First-principles data

[PET-MAD (a learned potential that was trained on r²SCAN), at its own relaxed structure and not DFT's] A15 Mo₃Al: atomic volume = 15.2 Å³ per atom
[PBE+U] Ag₆Mo₁₀O₃₃ (space group P1̄) (remark: it relaxed far from the starting structure): atomic volume = 14.8 Å³ per atom; vs measured: volume = 13.71 Å³/atom (diffraction)
[DFT-LDA] K₃Cr₂P₃S₁₂ (space group P2₁/c) (remark: it relaxed far from the starting structure): atomic volume = 23.7 Å³ per atom; vs measured: volume = 25.68 Å³/atom (diffraction)
[DFT-LDA] Tl₃PS₄ (space group Pnma): atomic volume = 24.4 Å³ per atom; vs measured: volume = 26.53 Å³/atom (diffraction)
[vdW-DF3-opt2] AuCl₃ (space group P2₁/c): atomic volume = 25.7 Å³ per atom; vs measured: volume = 26.81 Å³/atom (diffraction)
[revPBE+D3] MgNb₂O₆ (space group Pbcn): atomic volume = 11.4 Å³ per atom; vs measured: volume = 11.31 Å³/atom (diffraction)
[r²SCANh] α-BeH2 (space group Ibam): atomic volume = 7.8 Å³ per atom; vs measured: volume = 8.09 Å³/atom (diffraction)
[HSE06+D3] Na₃VB₆O₁₃ (space group P2₁2₁2₁): atomic volume = 10.3 Å³ per atom; vs measured: volume = 10.77 Å³/atom (273 K, diffraction)